Calculated properties

NaFeS₂O₈ (P3̄m1, No. 164) was studied in r²SCAN, where its magnetic moment equals 0.00 μB/atom.

Fe₂O₃ (R3̄c, No. 167) (+1.5% [11̄00] uniaxial strain) was studied in PBE, where its magnetic moment equals 0.40 μB/atom. Measurements on unstrained Fe2O3 (α (hematite), R-3c) find a saturation moment per atom of 0.002 μB (in a saturating field, along perpendicular to [111], weak ferromagnetic moment of canted antiferromagnet).

Within PBEsol, CoCu (P-6m2) is found to have a magnetic moment of 0.77 μB/atom.

Fe₃Co₂Mn (P3̄m1, No. 164) (under biaxial strain of +2% in the (101̄0) plane, other dimensions fixed) was studied in LDA, where its magnetic moment equals 2.10 μB/atom.

SrBeTiPb₂ (P4/nmm, No. 129) (ε_biax = +1.5% in the (001) plane) was studied in MS2 (remark: doubtful), where its magnetic moment equals 0.36 μB/atom.

Within PBEsol, CoPd (R3̄m, No. 166) is found to have a magnetic moment of 1.11 μB/atom. When CoPd (Fm-3m) is measured, the saturation moment per atom is 1.16 μB (extrapolated to 0 K and infinite field, magnetic induction).

Ba₂Mn₂Sb₂O (P6₃/mmc, No. 194) was studied in PBE, where its magnetic moment equals 1.39 μB/atom.

Within PBE, hcp Co (P63/mmc) is found to have a magnetic moment of 1.62 μB/atom. As measured, it has a saturation moment per atom of 1.715 μB (hexagonal, near 0 K).

CoFe (P4/mmm, No. 123) (lattice parameters set to CoPt values) was studied in PBEsol, where its magnetic moment equals 2.22 μB/atom. Experiment gives unstrained Fe0.5Co0.5 (Pm-3m) a saturation moment per atom of 2.42 μB (magnetization).

Mg11La5Co6 (Cmmm) was studied in PBE, where its magnetic moment equals 0.06 μB/atom.

Within PBE, NaMnO₂ (P1̄, No. 2) (-0.5% [001] uniaxial strain) is found to have a magnetic moment of 0.00 μB/atom.

Within PBE, bcc Ni is found to have a magnetic moment of 0.53 μB/atom. In experiments on Ni (bcc, Im-3m), the saturation moment per atom is 0.52 μB (film under 3.5 nm thick on GaAs(001)).

Within LDA, Fe₃Co (R3̄m, No. 166) is found to have a magnetic moment of 2.07 μB/atom. In the lab, Fe3Co (phase not stated) shows a saturation moment per atom of 2.5 μB (approximate peak value of Fe-Co alloys near this composition).

Within PBE, MnCoPtPd (Pmm2, No. 25) (-0.5% [100] uniaxial strain) is found to have a magnetic moment of 0.00 μB/atom.

CeB6 (Pm-3m) (+0.5% uniaxial strain along [111]) was studied in PBEsol+D3(BJ), where its magnetic moment equals 0.09 μB/atom.

Bi₂RuFeO₆ (R3, No. 146) (+0.8% [0001] uniaxial strain) was studied in PBE, where its magnetic moment equals 0.49 μB/atom.

Within HSE06, ilmenite-type MnSnO3 (R-3) (-2.25% biaxial strain in the (0001) plane) is found to have a magnetic moment of 0.00 μB/atom.

Within LAK, Co2PtNi (Pmmm) (on the lattice of Co2PtPd) is found to have a magnetic moment of 1.30 μB/atom.

Within rev-vdW-DF2, Fe₂CoNi (P4/mmm, No. 123) (-0.75% [100] uniaxial strain) is found to have a magnetic moment of 1.74 μB/atom.

Within r²SCAN, CaCrBO4 (Ccc2) is found to have a magnetic moment of 0.43 μB/atom.

Within PBE, Sc₇Hf₄Co₄ (Fm3̄m, No. 225) is found to have a magnetic moment of 0.08 μB/atom.

Within RPBE, SrMnO₃ (I4/mcm, No. 140) (lattice parameters set to CaMnO₃ values) is found to have a magnetic moment of 0.00 μB/atom.

stannite-type Cu₂CoGeS₄ was studied in PBEsol (remark: not the ground state), where its magnetic moment equals 0.33 μB/atom.

A 2D sheet of Sn₂CrWTe₆ (lattice parameters set to Ge₂CrWTe₆ values) was studied in PBE, where its magnetic moment equals 0.27 μB/atom.